DFT results

[rVV10] monoclinic TlCdFBr2 (P2_1/m): cell parameter a = 7.927 Å, b lattice parameter = 4.138 Å, lattice constant c = 8.637 Å, calculated density = 6.045 g/cm3, average nearest-neighbor distance = 2.541 Å, lattice angle β of the conventional cell = 106.0 °
[r2SCAN meta-GGA] orthorhombic LuCoC2 (Amm2): cell parameter a = 3.435 Å, b lattice parameter = 4.442 Å, lattice constant c = 5.911 Å, calculated density = 9.498 g/cm3, average nearest-neighbor distance = 1.806 Å, mean separation ⟨d⟩ between lutetium and its 14 closest neighbors = 2.707 Å [measured: a = 3.421, b = 4.488, c = 5.989 Å (295 K, powder X-ray diffraction, on the paper's own axes)]
[r2SCAN meta-GGA] Ba3In2O6 (I4/mmm), +2% uniaxial strain along [110]: cell parameter a = 4.236 Å, lattice constant c = 21.53 Å, calculated density = 6.342 g/cm3, average nearest-neighbor distance = 2.255 Å, minimum distance from Ba to its nearest neighbors = 2.556 Å, longest Ba bond length in the first coordination shell = 2.788 Å [measured: unstrained Ba3In2O6 (I4/mmm): a = 4.192, c = 21.689 Å (diffraction)]
[r2SCAN meta-GGA] orthorhombic B2NP (Pmc2_1), under biaxial strain of +3.6% in the (001) plane: cell parameter a = 2.989 Å, b lattice parameter = 5.212 Å, lattice constant c = 4.763 Å, calculated density = 2.981 g/cm3, average nearest-neighbor distance = 1.737 Å, minimum distance from P to its nearest neighbors = 1.933 Å